Computed values

With r2SCAN, we obtain for orthorhombic AgMgZn in Cmcm a theoretical energy gap of 0.00 eV.
With PBEsol, we obtain for orthorhombic HfZrO$_{4}$ in Pmmn a theoretical energy gap of 4.19 eV.
As measured, bulk Co3Si (phase not stated) has a band gap of 0 eV (metallic, no gap). Calculations on the (0001) hexagonal Co$_{3}$Si surface in P6$_{3}$/mmc (3.9 Å thin film) with PBE yield a theoretical energy gap of 0.00 eV.
With PBE, we obtain for the (0001) surface of CdIn3 in P63/mmc (10.8 Å film) a theoretical energy gap of 0.00 eV.
As measured, bulk LiNbO3 (trigonal, R3c) has a band gap of 4.2 eV (single crystal). With PBEsol, we obtain for the (0001) ilmenite LiNbO$_{3}$ surface (9.4 Å thin film) a theoretical energy gap of 4.06 eV.
With HSE06@PBE, we obtain for the (11$\bar{2}$0) trigonal GaAlAsSb surface in P3m1 (6.2 Å thin film) a theoretical energy gap of 0.94 eV.
With HSE06, we obtain for monoclinic NbVO$_{5}$ in Cm a theoretical energy gap of 3.24 eV.
Calculations on the (110) surface of Sc3Ga2N5 in I4/mmm (4.4 Å film) with PBE yield a theoretical energy gap of 0.56 eV.
With LAK, we obtain for a (11-20) film of CdHgS2 (about 8 Å thick ({110} on the underlying cubic axes)) a theoretical energy gap of 1.58 eV.
With PBE+D3(BJ), we obtain for the (112̄0) trigonal Cd₂AsBr surface in P3m1 (6.7 Å thick) a theoretical energy gap of 1.25 eV.
With optB88-vdW, we obtain for a sheet of Pt4S4Te3Se a theoretical energy gap of 0.98 eV.
In the lab, SnSSe (alloy, P-3m1) shows a band gap of 1.59 eV (nanostructure, diffuse reflectance). Calculations on a sheet of SnSSe in P3m1 (2 layers) with PBE0@PBE yield a theoretical energy gap of 2.17 eV.